Computed values

HMnO2 [P21/c], +1.5% uniaxial strain along [100]; LDA; volume per atom 6.9 Å³/atom [measured: unstrained HMnO2 (Pnma): volume 8.72 Å³/atom (diffraction)]
NaSbF6 [Fm-3m], uniaxial strain ε = +1.6% along [110]; PBE (remark: doubtful); harmonic average of the effective mass of holes over crystal directions 5.336 mₑ
Co3Al5 [Pm], under biaxial strain of +2% in the (001) plane, other dimensions fixed; PBEsol; near-Fermi-level density of states (DOS, window half-width ≈ 0.2 eV) 0.685 states/eV per atom; avg. in-plane stress (+ = tension) 6.553 GPa
SnO2 [I4/m], uniaxial strain ε = +1.6% along [001]; PET-OMat-S (machine-learned potential); volume per atom 15.8 Å³/atom [measured: unstrained SnO2 (P42/mnm): volume 11.92 Å³/atom (diffraction)]
MoSeS [P-3m1], biaxial ε∥ = -1.6%, (0001) plane; LDA (remark: doubtful); harmonic average of the effective mass of holes over crystal directions 0.871 mₑ
YC6 [Pm-3m]; PBEsol; formation energy per atom 2.00 eV per atom
MnFePd3Ni3 [P-4m2], uniaxial strain ε = -0.5% along [110]; PBE; magnetic moment 1.21 Bohr magnetons per atom
MgNbPBr [Pmm2]; PBE; near-Fermi-level density of states (DOS, window half-width ≈ 0.2 eV) 0.610 states/eV per atom; mean Fermi speed 3.605 10⁵ m/s
CuI-V, uniaxial strain ε = +1% along [110]; LDA; volume per atom 24.5 Å³/atom [measured: unstrained CuI (F-43m): volume 29.08 Å³/atom (diffraction)]
CdHgBr2I2 [P-4m2], biaxial ε∥ = -3%, (001) plane; PBE+D3(BJ); volume per atom 36.0 Å³/atom
W3MoGeSi7 [Pm]; r2SCAN; calculated VBM–CBM gap 0.00 eV
FeCo3 [Pmm2], biaxial ε∥ = -0.5%, (001) plane; CHGNet 0.3.0 (machine-learned potential); volume per atom 10.8 Å³/atom